DFT results

* AlB5P6 (space group Amm2, no. 38): rev-vdW-DF2 density 2.152 g/cm³, mean distance to the nearest neighbour 1.892 Å, lattice constant a 7.104 Å, lattice constant b 3.301 Å, lattice constant c 17.56 Å, mean distance from the P site to its first shell of neighbours 1.890 Å
* Hf5SiN8 (space group F-43m, no. 216): PBE density 9.809 g/cm³, mean distance to the nearest neighbour 2.011 Å, lattice constant a 8.876 Å, mean distance from the Hf site to its first shell of neighbours 2.178 Å
* CaAg2ZrTe4 (space group Cmm2, no. 35): PBE density 6.142 g/cm³, mean distance to the nearest neighbour 2.884 Å, lattice constant a 9.630 Å, lattice constant b 9.993 Å, lattice constant c 4.818 Å, mean distance from the Ca site to its 10 nearest neighbours 3.332 Å
* SrTiO3 (space group P4mm): PBEsol density 5.146 g/cm³, lattice constant a 3.894 Å, mean distance from the Sr site to its 8 nearest neighbours 2.736 Å [experimental value: SrTiO3 (Pm-3m): density 5.123 g/cm³ (298 K)]
* SnWS3Se (space group P3m1, no. 156): rev-vdW-DF2 density 6.241 g/cm³, mean distance to the nearest neighbour 2.523 Å, lattice constant a 3.502 Å, lattice constant c 11.96 Å, mean distance from the W site to its 6 nearest neighbours 2.524 Å
* Tl2SiBrI5 (space group I4mm, no. 107): PBEsol density 6.196 g/cm³, mean distance to the nearest neighbour 2.791 Å, lattice constant a 7.681 Å, lattice constant c 10.46 Å, mean distance from the Tl site to its 12 nearest neighbours 3.803 Å
* NiGeSe2 (space group P4mm, no. 99): rVV10 density 5.440 g/cm³, mean distance to the nearest neighbour 2.479 Å, lattice constant a 4.630 Å, lattice constant c 4.119 Å, mean distance from the Ni site to its 4 nearest neighbours 2.390 Å
* TiSiO4 (space group Cc): PBE density 1.823 g/cm³, mean distance to the nearest neighbour 1.691 Å, lattice constant a 10.76 Å, lattice constant b 10.28 Å, lattice constant c 10.44 Å, β of the conventional cell 118.1 °
* MoSi2C3 (space group P3m1): PBE density 4.595 g/cm³, mean distance to the nearest neighbour 1.920 Å, lattice constant a 3.113 Å, lattice constant c 8.100 Å, mean distance from the Mo site to its 4 nearest neighbours 2.047 Å
* LaRu4Sb12 (space group Im-3): PBEsol density 8.410 g/cm³, mean distance to the nearest neighbour 2.653 Å, lattice constant a 9.250 Å, mean distance from the Sb site to its 4 nearest neighbours 2.770 Å [experimental value: a = 9.273 Å]
* MgGeAs2 (space group P3m1): r2SCAN density 4.068 g/cm³, mean distance to the nearest neighbour 2.442 Å, lattice constant a 4.124 Å, lattice constant c 6.838 Å, mean distance from the Ge site to its 4 nearest neighbours 2.530 Å
* Hf2CSi (space group R-3m): PBE density 10.55 g/cm³, mean distance to the nearest neighbour 2.414 Å, lattice constant a 3.297 Å, lattice constant c 19.92 Å, mean distance from the Hf site to its 3 nearest neighbours 2.285 Å